Simulation summary

Au2Sn5 (space group I4/mmm, no. 139), external pressure of 8 GPa by DFT-PBE -> cell parameter a 3.348 angstrom, lattice parameter c 27.81 angstrom, density ρ 10.52 g/cm³, avg. NN distance rNN 3.030 angstrom, average nearest-neighbor distance at the 12-coordinate Sn site 3.212 angstrom
K2AgLuCl6 (space group Fm-3m, no. 225), external pressure of 1 GPa by DFT-PBE -> cell parameter a 10.49 angstrom, density ρ 3.303 g/cm³, avg. NN distance rNN 2.804 angstrom, minimum first-shell coordination distance d_min of K 3.708 angstrom, longest K–X distance (X = first-shell neighbor) 3.708 angstrom, dilatation ΔV/V -3.533 %
ordered TlGaSe0.5Te1.5 (space group Fmm2, no. 42), -0.75% uniaxial strain parallel to [100] by DFT-PBEsol -> cell parameter a 6.610 angstrom, lattice constant b 11.63 angstrom, lattice parameter c 11.78 angstrom, density ρ 7.404 g/cm³, avg. NN distance rNN 2.741 angstrom, minimum first-shell coordination distance d_min of Tl 3.305 angstrom
ordered In0.5Ga0.5As0.5Sb0.5 (space group Pmm2, no. 25), (001)-plane biaxial strain: -3% by DFT-PBEsol -> cell parameter a 4.158 angstrom, lattice constant b 4.197 angstrom, lattice parameter c 6.305 angstrom, density ρ 5.754 g/cm³, avg. NN distance rNN 2.552 angstrom, minimum first-shell coordination distance d_min of As 2.489 angstrom
Ge2As2Te5 (space group P-3m1, no. 164), -0.5% uniaxial strain parallel to [11-20] by rev-vdW-DF2 -> cell parameter a 4.151 angstrom, lattice parameter c 16.68 angstrom, density ρ 6.247 g/cm³, avg. NN distance rNN 2.912 angstrom, minimum first-shell coordination distance d_min of Ge 2.950 angstrom, longest Ge–X distance (X = first-shell neighbor) 2.984 angstrom; vs experimental value: unstrained Ge2As2Te5 (trigonal, P-3m1): a = 4.084, c = 17.01 Å, density = 6.3 g/cm³ (X-ray density)
Sr2Fe2Ni5F18 (space group P-1, no. 2) by PBE+U -> cell parameter a 6.909 angstrom, lattice constant b 7.299 angstrom, lattice parameter c 7.523 angstrom
CdCl2-type nickelous chloride, external pressure of 3 GPa by rev-vdW-DF2 -> cell parameter a 3.401 angstrom, lattice parameter c 16.17 angstrom, density ρ 3.985 g/cm³, avg. NN distance rNN 2.361 angstrom; vs experimental value: NiCl2 (CdCl2 type, R-3m) at ambient pressure: a = 3.483 Å; NiCl2 (hexagonal, R-3m) at ambient pressure: density = 3.51 g/cm³
AlB5N6 (space group R32, no. 155), (0001)-plane biaxial strain: +1% by PBE+D3(BJ) -> cell parameter a 4.572 angstrom, lattice parameter c 19.35 angstrom, density ρ 2.348 g/cm³, avg. NN distance rNN 1.501 angstrom, minimum first-shell coordination distance d_min of Al 1.747 angstrom, longest Al–X distance (X = first-shell neighbor) 1.747 angstrom
4H-zinc monosulfide, initial space group P63mc by DFT-PBEsol -> cell parameter a 3.783 angstrom, lattice parameter c 12.39 angstrom, density ρ 4.216 g/cm³, avg. NN distance rNN 2.318 angstrom, shortest Zn nearest-neighbor distance 2.317 angstrom; vs experimental value: a = 3.814, c = 12.46 Å (4H); ZnS (phase not stated): density = 4.08 g/cm³ (CVD)
Nb4VN5 (space group I4/mmm, no. 139) by DFT-PBEsol -> cell parameter a 3.056 angstrom, lattice parameter c 21.78 angstrom, density ρ 8.042 g/cm³, avg. NN distance rNN 2.125 angstrom
Mg2SnGeO6 (space group R3) by DFT-PBE -> cell parameter a 5.181 angstrom, lattice parameter c 14.04 angstrom, density ρ 5.130 g/cm³, avg. NN distance rNN 1.977 angstrom, minimum first-shell coordination distance d_min of O 1.898 angstrom, longest O–X distance (X = first-shell neighbor) 2.250 angstrom
Nb2VRe (space group P2/m, no. 10), +1% uniaxial strain parallel to [010] by DFT-PBEsol -> cell parameter a 2.740 angstrom, lattice constant b 4.469 angstrom, lattice parameter c 5.170 angstrom, density ρ 11.29 g/cm³, avg. NN distance rNN 2.687 angstrom, minimum first-shell coordination distance d_min of Re 2.691 angstrom
FeNiO2F2 (space group Pc, no. 7) by PBE+U -> cell parameter a 3.085 angstrom, lattice constant b 6.628 angstrom, lattice parameter c 6.495 angstrom, conventional unit-cell parameter β 91.50 deg
NbWAl6 (space group P4/mmm, no. 123) by DFT-r2SCAN -> cell parameter a 3.820 angstrom, lattice parameter c 8.395 angstrom, density ρ 5.946 g/cm³, avg. NN distance rNN 2.701 angstrom, minimum first-shell coordination distance d_min of Al 2.701 angstrom, longest Al–X distance (X = first-shell neighbor) 2.865 angstrom
TaV3O8 (space group Cmmm), +1.6% biaxial strain in the (100) plane by DFT-PBEsol -> cell parameter a 6.451 angstrom, lattice constant b 6.626 angstrom, lattice parameter c 5.892 angstrom, density ρ 6.089 g/cm³, avg. NN distance rNN 1.949 angstrom, minimum first-shell coordination distance d_min of Ta 1.996 angstrom
2H-indium monoarsenide by DFT-PBEsol -> cell parameter a 4.295 angstrom, lattice parameter c 7.057 angstrom, density ρ 5.589 g/cm³, avg. NN distance rNN 2.634 angstrom, shortest In nearest-neighbor distance 2.634 angstrom; vs experimental value: a = 4.274 Å (wurtzite); InAs (cubic, F-43m): density = 5.667 g/cm³ (300 K)
AgAl3 (space group P4/mmm, no. 123), (001)-plane biaxial strain: -2% by DFT-PBE -> cell parameter a 2.831 angstrom, lattice parameter c 8.109 angstrom, density ρ 4.825 g/cm³, avg. NN distance rNN 2.831 angstrom, minimum first-shell coordination distance d_min of Al 2.831 angstrom, longest Al–X distance (X = first-shell neighbor) 2.858 angstrom
ordered In0.4Ga0.4Al0.2P (space group R3m, no. 160) by DFT-PBEsol -> cell parameter a 3.973 angstrom, lattice parameter c 48.78 angstrom, density ρ 4.116 g/cm³, avg. NN distance rNN 2.391 angstrom
LaPrCl6 (space group P-6, no. 174), (0001)-plane biaxial strain: +0.8% by DFT-PBEsol -> cell parameter a 7.464 angstrom, lattice parameter c 4.222 angstrom, density ρ 4.015 g/cm³, avg. NN distance rNN 2.882 angstrom, minimum first-shell coordination distance d_min of Pr 2.867 angstrom, longest Pr–X distance (X = first-shell neighbor) 2.932 angstrom
Ti4AlSiC2 (space group Pm, no. 6), external pressure of 10 GPa by DFT-PBEsol -> cell parameter a 4.641 angstrom, lattice constant b 2.953 angstrom, lattice parameter c 7.272 angstrom, density ρ 4.543 g/cm³, avg. NN distance rNN 2.131 angstrom, minimum first-shell coordination distance d_min of C 2.017 angstrom
CuPt-ordered InP0.5As0.5 (space group R3m, no. 160), -0.5% uniaxial strain parallel to [0001] by DFT-PBEsol -> cell parameter a 4.235 angstrom, lattice parameter c 20.64 angstrom, density ρ 5.213 g/cm³, avg. NN distance rNN 2.567 angstrom, minimum first-shell coordination distance d_min of P 2.543 angstrom, longest P–X distance (X = first-shell neighbor) 2.572 angstrom
AuAg2Bi2 (space group Cmce, no. 64), external pressure of 2 GPa by DFT-r2SCAN -> cell parameter a 10.66 angstrom, lattice constant b 8.650 angstrom, lattice parameter c 4.975 angstrom, density ρ 12.03 g/cm³, avg. NN distance rNN 2.897 angstrom, minimum first-shell coordination distance d_min of Ag 2.831 angstrom
Ba2FeTaO6 (space group P4/mmm), -1% biaxial strain in the (001) plane by DFT-PBE (remark: not the ground state) -> cell parameter a 3.998 angstrom, lattice parameter c 8.604 angstrom, density ρ 7.336 g/cm³, avg. NN distance rNN 2.156 angstrom, minimum first-shell coordination distance d_min of Ta 1.988 angstrom, longest Ta–X distance (X = first-shell neighbor) 1.999 angstrom
Cs2AgTaS4 (space group Fddd, no. 70), +2% uniaxial strain parallel to [001] by DFT-PBEsol -> cell parameter a 5.872 angstrom, lattice constant b 13.97 angstrom, lattice parameter c 24.89 angstrom, density ρ 4.445 g/cm³, avg. NN distance rNN 2.625 angstrom, minimum first-shell coordination distance d_min of Ta 2.290 angstrom; vs experimental value: Cs2AgTaS4 (Fddd): a = 5.976, b = 14.098, c = 24.61 Å (diffraction, on the paper's own axes)